| Compound | Space group | System | Functional | Remark | Result | observed |
|---|---|---|---|---|---|---|
| SnAs2S6 | R3 | - | r2SCAN+rVV10 | - | energy of formation -0.14 eV per atom | - |
| TbSBr | P2_1/c | - | HSE06 hybrid DFT | 4f levels left out | computed least direct gap 3.60 eV | - |
| BaPtBi | P-6m2 | gap: HSE06, wavelength: 365, period: 100, width: 30, height: 150 | Meep, on PBEsol | - | wire-grid extinction ratio at 365 nm 23.1 dB; wire-grid transmittance at 365 nm 65 % | - |
| Cd3BeTe4 | P-43m | - | r2SCAN0, of the electrons alone, at long wavelengths | - | birefringence 0.000; refractive index 2.579 | - |
| zircon-type gadolinium vanadate | - | temperature: 300 | HSE06 hybrid DFT | - | share of the heat-carrying phonons' scattering that is by four-phonon collisions at 300 K by the Boltzmann equation in HSE06 6.5 %; free path beyond which half of the heat is carried at 300 K by the Boltzmann equation in HSE06 35.7 nm | - |
| Ba2CrNbO6 | P63/mmc | temperature: 300 | DFT (PBEsol) | without scattering by spins | lattice thermal conductivity in its best direction at 300 K by the Boltzmann equation in PBEsol 5.27 W/(m K); mean lattice thermal conductivity with one isotope of each element at 300 K by the Boltzmann equation in PBEsol 5.15 W/(m K); lattice thermal conductivity along a at 300 K by the Boltzmann equation in PBEsol 5.27 W/(m K); lattice thermal conductivity along b at 300 K by the Boltzmann equation in PBEsol 5.27 W/(m K); lattice thermal conductivity along c at 300 K by the Boltzmann equation in PBEsol 4.75 W/(m K) | - |
| kesterite Ag2ZnGeS4 | - | - | HSE06 hybrid DFT | - | computed least direct gap 2.19 eV | Ag2ZnGeS4 (tetragonal, I-42m): band gap 2.5 eV |
| ZrNi2Be3 | P6/mmm | - | r2SCAN+rVV10 | - | density 5.86 g/cm³; energy above competing phases -31 meV/atom; cohesive energy 5.02 eV/atom; states at Fermi level 0.55 per eV per atom | - |
| Cs2RuCl6 | Fm-3m | - | r2SCAN+rVV10 | - | volume 28.8 Å³ per atom | - |
| BaCu2S2 | I4_1/amd | - | Boltzmann equation in the hybrid HSE06 | - | share of the lattice thermal conductivity that is tunnelling between modes at 300 K by the Boltzmann equation in HSE06 9.61 %; ratio of the best direction's lattice thermal conductivity to the worst's at 300 K by the Boltzmann equation in HSE06 1.47; lattice thermal conductivity in HSE06 at 300 K in the worst direction 1.44 W/(m K); mean width of the phonons, as a share of their frequency, at 300 K by the Boltzmann equation in HSE06 2.81 %; mean lattice thermal conductivity at 300 K by the Boltzmann equation in HSE06 1.89 W/(m K) | BaCu2S2 (I4/mmm): thermal conductivity 0.6 W/(m K) (polycrystal, 295 K, total thermal conductivity) |
| Ba3Nb2O7 | I4/mmm | - | r2SCAN, from the elastic constants | - | longitudinal sound speed of a polycrystal 6.01 km/s; shear sound speed of a polycrystal 3.27 km/s; Debye temperature from the elastic constants 437 K | - |
| HfRu | Fd-3m | - | r2SCAN meta-GGA | - | shear modulus 46 GPa; Young's modulus 128 GPa | - |
| NaSc2S3 | P63/mmc | - | r2SCAN meta-GGA | - | density 2.99 g/cm³; energy above competing phases 15 meV/atom; cohesive energy 5.04 eV/atom; states at Fermi level 0.28 per eV per atom | - |
| FeIr | P-6m2 | - | r2SCAN+DMFT at 600 K with a fixed double counting, paramagnetic, with an assumed rate for phonons | - | resistivity at 600 K by DMFT 31 μΩ cm | - |
| DyIrGe | Pnma | - | isotropic Eliashberg theory in PBEsol | - | superconducting temperature by isotropic Eliashberg theory 0.0 K | - |
| CuV(PO4)2 | P-1 | - | HSE06 hybrid DFT | with a line 86% as strong at 904 cm⁻¹ | frequency of the strongest infrared line in HSE06 952 cm⁻¹ | - |
| Sc3HgN | Pm-3m | - | r2SCAN meta-GGA | - | bulk modulus 121 GPa | - |
| La3Sb5O12 | I-43m | temperature: 300, grain: 20 | r2SCAN meta-GGA | - | lattice thermal conductivity along c at 300 K by the Boltzmann equation in r2SCAN 1.69 W/(m K) | - |
| SrZn7O8 | P3m1 | gap: HSE06, wavelength: 532, thickness: 500 | an independent-particle absorption spectrum (r2SCAN, shifted to HSE06's gap) | - | computed height of the onset of absorption above the band gap 0.01 eV; refractive index at 532 nm 2.07; birefringence at 532 nm 0.022 | - |
| caesium hexafluorobromate | R-3 | - | HSE06+D3 | - | net moment 0.00 μB per atom | - |
| TbMn6Sn4Ge2 | P6/mmm | - | r2SCAN meta-GGA | - | shear modulus 56 GPa; Young's modulus 131 GPa | - |
| Ti5Si3 | P63/mcm | - | r2SCAN, from the optical spectrum | - | plasma energy of the free electrons 2.55 eV | - |
| Hf4AlP (001) surface | P4/mcc | - | r2SCAN meta-GGA | - | work function 4.28 eV | - |
| KPd2O3 (0001) surface | R-3m | - | r2SCAN meta-GGA | - | ionization potential 0.83 eV | - |